DFT results

bismuth iodide, two-dimensional crystal by PBE => IP 6.60 eV
KLaHfSnO₆ (F4̄3m, #216) by HSE06@PBE (remark: doubtful) => calculated band gap 6.91 eV
boron phosphate (P2₁, #4), pressurized to 15 GPa by PBEsol => calculated band gap 7.28 eV
CuInI₄ (R3̄m, #166), -1.5% (0001) biaxial strain by PBE+D3(BJ) (remark: doubtful) => density of states N(E) averaged over approximately EF ± 0.4 eV 0.747 states/eV per atom
SrCaZrTiO₆ (P4̄2c, #112) by LDA => heat of formation -3.56 eV per atom
Cs₂Pb₂Cl₃Br₃ (P4̄m2, #115) by HSE06 => calculated band gap 2.74 eV; vs lab value: CsPbBr1.5Cl1.5 (alloy, Pnma): band gap 2.72 eV
ordered InP₀.₇₅As₀.₂₅ (Amm2, #38) by GFN1-xTB (tight binding) => atomic volume 26.9 Å³/atom
AgAu3O2 (R-3m) by r2SCAN+rVV10 => average electron effective mass 0.71 m_e
SrSn2As2 (R-3m), +0.8% biaxial strain in the (0001) plane by PBEsol => atomic volume 27.4 Å³/atom; vs lab value: unstrained SrSn2As2 (R-3m): volume 27.27 Å³/atom (diffraction)
tin monoselenide (P6₃mc, #186) by PBE (remark: doubtful: it includes the strain energy of another functional's geometry) => relative energy E_rel (reference: Pnma structure) 101.3 meV atom⁻¹
Sr₂ZnBi₂ (Ibam, #72), at the lattice parameters of Ba₂ZnBi₂ by optB86b-vdW => calculated band gap 0.00 eV
Ga₃NPAs (P3m1, #156) by LDA => cell length a 3.653 Å, length of lattice vector c 9.055 Å, D_calc 5.222 g cm⁻³, average nearest-neighbor distance 2.161 Å
ordered GaSe₀.₅S₀.₅ (P6₃mc, #186), -1% strain applied along the [11̄00] axis by mBJ => average electron effective mass 0.54 m_e
PZT 50/50 (P4mm, #99), P4mm chemical order, 33% hetero-pairs by PBE => D_calc 7.471 g cm⁻³, average nearest-neighbor distance 2.060 Å
Sb₂GeO₅ (Cmc2₁, #36), under +1.5% shear between [100] and [001] by HSE06@PBE => calculated lowest direct band-gap energy E_dir 3.476 eV
Na₃BrI₂ (P3̄m1, #164), under biaxial strain of +3% in the (0001) plane, other dimensions fixed by PBE => lowest q = 0 optical phonon frequency ν_opt (minus sign if imaginary) 36.31 cm-1, ⟨ε∞⟩ 3.108
TiNbSi₄ (Amm2, #38) by PET-OMat-S (machine-learned potential) => lowest q = 0 optical phonon frequency ν_opt (minus sign if imaginary) 147.9 cm-1
silver(I) nitrate (R3̄c, #167) by PBEsol => heat of formation 1.23 eV per atom; vs lab value: AgNO3 (Pbca): formation enthalpy -123.1 kJ/mol (298 K)
tin(IV) sulfide, two-dimensional crystal, +2% in-plane biaxial strain by TPSS => IP 7.01 eV
ScAl3O6 (R3) by PBE => average electron effective mass 2.48 m_e
TiWCo4 (F-43m) by MACE-MPA-0 (machine-learned potential) (remark: without LO-TO splitting) => highest phonon wavenumber at q = 0 (without LO–TO splitting) 356 cm-1
molybdenum sulfide selenide (P3̄m1, #164), +0.8% (0001) biaxial strain by GFN1-xTB (tight binding) (remark: doubtful: it relaxed to a cell whose proportions differ from the given one's by over 8%) => atomic volume 19.3 Å³/atom
wurtzite gallium(III) phosphide by LAK => polycrystalline transverse sound velocity 4.150 km s⁻¹, Debye temperature ΘD from the average sound velocity 495.1 K; vs lab value: GaP (F-43m): transverse speed of sound 3.75 km/s; GaP (zincblende, F-43m): Debye temperature 468 K
CuSn (R3̄m, #166) by PBE => density of states N(E) averaged over approximately EF ± 0.2 eV 0.372 states/eV per atom, average vF 11.90 10⁵ m/s
Zr₂NbN₃ (I4/mmm, #139), [001] axis strained by +1.5%, remaining dimensions unchanged by SevenNet-0 (machine-learned potential) => E(ε) − E(0) 4.073 meV atom⁻¹, uniaxial stress (+ tensile, − compressive) 7.059 GPa
VC (P-6m2) by PET-OMat-S (machine-learned potential) (remark: without LO-TO splitting) => highest phonon wavenumber at q = 0 (without LO–TO splitting) 516 cm-1
ordered Si₀.₅Ge₀.₅ (Amm2, #38) by LDA => calculated lowest direct band-gap energy E_dir 0.470 eV
W₂PtSi₃ (Cm, #8) by TPSS (remark: doubtful: it includes the strain energy of another functional's geometry) => heat of formation -0.17 eV per atom
MnCoNi₆ (P4/mmm, #123) by PBEsol => bulk elastic modulus 214 GPa
ordered Hf₀.₇₅Ti₀.₂₅O₂ (P4̄3m, #215) by MACE-MPA-0+D3(BJ) (machine-learned potential) => Voigt–Reuss–Hill shear modulus 37.57 GPa, Young's modulus (Voigt–Reuss–Hill average) 106.9 GPa, elastic stiffness constant C11 412.3 GPa, elastic stiffness constant C12 140.4 GPa, elastic stiffness constant C44 9.46 GPa, Poisson's ratio (Hill) 0.423
ScGaZnO₄ (R3m, #160) by PBE => average electron effective mass 0.33 m_e
Sc₂GaAlO₆ (Cm, #8) by PBEsol => minimum first-shell distance around O 1.786 Å, d_max from O to its first coordination shell 2.269 Å